revTPSS gives ordered Sc0.5Al0.5N in P-4m2 a calculated energy gap of 2.07 eV.
GLLB-SC gives ordered Ge1.5Si1.5N4 in C2 (ε_biax = +2.25% in the (010) plane) a calculated energy gap of 3.94 eV.
WC predicts that an isolated sheet of BiSbSeTe2 has a calculated energy gap of 0.84 eV.
HSE06@PBE gives GaAlO3 in R-3 (uniaxial strain ε = +1.2% along [0001]) a calculated energy gap of 5.41 eV. In experiments on GaAlO3 (alloy, R-3c), the band gap is 6.45 eV (film, XPS energy-loss onset).
PBE0 predicts that WSTe in P-6m2 (remark: doubtful: the step to a band edge, which was taken from another method's bands, may not hold here) has a calculated energy gap of 1.00 eV.
HSE06@PBE gives an isolated sheet of ordered As2S1.5Se1.5 (lattice parameters set to Sb4S3Se3 values) a calculated energy gap of 1.02 eV.
B3LYP gives CuAlSiSe4 in I-4 (ε_biax = -1.5% in the (001) plane) a calculated energy gap of 3.19 eV.
mBJ predicts that ordered Ge0.75Si0.25O2 in C2/m has a calculated energy gap of 3.62 eV.
PBE0 gives GaScB2N4 in Cm (lattice parameters set to GaAlB2N4 values) a calculated energy gap of 4.68 eV.
WC predicts that Ba2BiNbO6 in P4/mmm (P = 6 GPa) has a calculated energy gap of 0.00 eV. As measured, Ba2BiNbO6 (double perovskite, R-3) has a band gap of 2.8 eV (film, 300 K, UV-vis-NIR absorption).
HSE06+D3(BJ) predicts that Ga3AlN2P2 in Cmm2 (remark: doubtful: the step to a band edge, which was taken from another method's bands, may not hold here) has a calculated energy gap of 0.41 eV.
rSCAN gives BaSrTi2O6 in Fm-3m a calculated energy gap of 2.08 eV. Experimentally, Ba0.5Sr0.5TiO3 (alloy, Pm-3m) has an optical gap of 3.96 eV (film).
HSE06@PBE gives Y2AlBN4 in Pm a calculated energy gap of 1.33 eV.
PBE0 gives Sc2AlN3 in P-3m1 (P-3m1 order with 33% unlike pairs) a calculated energy gap of 2.13 eV.
PBE0 predicts that ordered Al1.5Ga0.5O3 in R3 has a calculated energy gap of 7.15 eV. In the lab, Al1.5Ga0.5O3 (alloy, R-3c) shows a band gap of 7.88 eV (film, XPS energy-loss onset).
PBE0@PBE gives InAlS3 in R3c (ε_biax = -1% in the (0001) plane) a calculated energy gap of 3.43 eV.
GGA-PBE predicts that Sb2TiAlO6 in Pmm2 (P = 7.5 GPa) has a calculated energy gap of 0.00 eV.
HSE06 hybrid DFT gives ScN in F-43m (on the lattice of InN) a calculated energy gap of 3.55 eV. In the lab, unstrained ScN (Fm-3m) shows a band gap of 0.9 eV.
GGA-PBEsol predicts that Ga4AlBN6 in P3m1 has a calculated energy gap of 2.43 eV.
HSE06@PBE gives Li2TaNbO6 in R3 (-1.5% biaxial strain in the (0001) plane) a calculated energy gap of 5.96 eV.
rSCAN predicts that h-BN (+2% equibiaxial strain in (0001), other strain components zero) has a calculated energy gap of 3.92 eV. Experiment gives unstrained BN (hexagonal, P63/mmc) a band gap of 5.9 eV (direct).
GGA-PBE predicts that AuGaSSe in R3m (lattice parameters set to AuInSSe values) has a calculated energy gap of 0.00 eV.
HSE06@PBE predicts that Mg6O5S in P2/m (uniaxial strain ε = -1.5% along [010]) has a calculated energy gap of 3.05 eV.
RPBE predicts that Lu in P63/mmc (P = 6 GPa) has a calculated energy gap of 0.00 eV. As measured, Lu (P63/mmc) at ambient pressure has a band gap of 0 eV (a metal, no gap).
DFT-LDA gives GaSbP6 in R3m (ε_biax = +1% in the (0001) plane) a calculated energy gap of 0.00 eV.
HSE06@PBE gives Ga4Al4P3As5 in Pm (uniaxial strain ε = -0.8% along [010]) a calculated energy gap of 1.88 eV.
HSE06 hybrid DFT predicts that ordered Si0.5Ge0.5O2 in Cmmm (lattice parameters set to TiGeO4 values) has a calculated energy gap of 2.89 eV.
revTPSS predicts that MgS in P63mc has a calculated energy gap of 3.70 eV.
LAK gives InGaO3 in R-3 a calculated energy gap of 2.43 eV. Experimentally, InGaO3 (β-Ga2O3 type, C2/m) has a band gap of 3.3 eV (approximate).
DFT-LDA predicts that ordered Ga0.375Al0.625As in P3m1 (+2.4% equibiaxial strain in (11-20), other strain components zero) has a calculated energy gap of 0.60 eV.
GGA-PBE predicts that Pb2AlNbO6 in P4/mmm has a calculated energy gap of 0.76 eV.
DFT-LDA gives TiFe6Ge6 in P6/mmm a calculated energy gap of 0.00 eV.